Computed values

Q: What does DFT (PBEsol) give for Pb5SSe2Te2 (Imm2)?
A: The ΔE_f is -0.45 eV atom⁻¹.

Measurements on HgCl (I4/mmm) find a volume of 27.35 Å³/atom (diffraction).
Q: What does r2SCAN+rVV10 give for mercurous chloride (I4/mmm, tetragonal)?
A: The V/N is 26.9 Å^3/atom.